MnWN2 [Pbcm] | HSE06 hybrid DFT | theoretical bandgap energy 1.26 eV
orthorhombic Ag₅Te₂S [No. 69] | DFT (PBE) | crystallographic density D_x 7.19 g/cm³ | formation energy with respect to competing phases 31 meV atom⁻¹ | cohesive energy of the solid 2.59 eV atom⁻¹ | density of states at the Fermi level 0.18 per eV per atom
Cu2GaAlTe4 [I-4] | HSE06 hybrid DFT | theoretical bandgap energy 1.57 eV; vs observed: Cu2GaAlTe4 (alloy, I-42d): band gap = 1.65 eV (film, optical absorption)
rhombohedral Ba₂La₂ZnW₂O₁₂ [No. 148] | r2SCAN meta-GGA | formation energy -2.98 eV atom⁻¹